DFT results

crystal	space group	system	expt.	theory	mean atomic volume [Å³/atom]
BaRh2GaP	Fmm2	-	-	DFT (r2SCAN)	20.7
InN	F-43m	-	InN (P63mc): volume 15.39 Å³/atom (diffraction)	DFT (PBEsol)	15.5
AlB3P2Sb2	Cmm2	at 6 gigapascals	-	DFT (PBEsol)	15.9
Pt2CuAl	I4/mmm	-	-	DFT (r2SCAN)	13.8
barium aluminum sulfide	Cccm	-	-	DFT (PBEsol)	24.8
HfZr3C2N2	Cmmm	-	-	DFT (r2SCAN)	12.4
CaLa2TiO6	R-3	-	-	DFT (PBEsol)	13.4
InGa2BAs4	R3m	-	-	DFT-LDA	21.6
LaAlPAs	R3m	-	-	DFT (PBEsol)	28.4
half-Heusler MgPdSb	-	-	-	DFT (PBEsol)	20.5
Ga3AlSb4	P-43m	at 4 gigapascals	-	DFT (PBEsol)	26.9
HfSeTe	C2/m	-	-	rev-vdW-DF2	28.3
La2Al2Se	R-3m	-	-	DFT (r2SCAN)	27.0
MgHgSnPbP4	I-4	-	-	PBEsol+D3(BJ)	25.0
Y6Zn4GaSn	C2/m	-	-	PET-OMAD-S (machine-learned potential)	22.5
PbHfSe3	P-1	-	-	DFT (r2SCAN)	28.7